First-principles data

## B2O3 (space group Cc)
r2SCAN, Reuss's bound at 300 K results
B_R (300 K, r2SCAN): 10 GPa
measured: B2O3 (Cmc21): bulk modulus 169.9 GPa (XRD equation of state)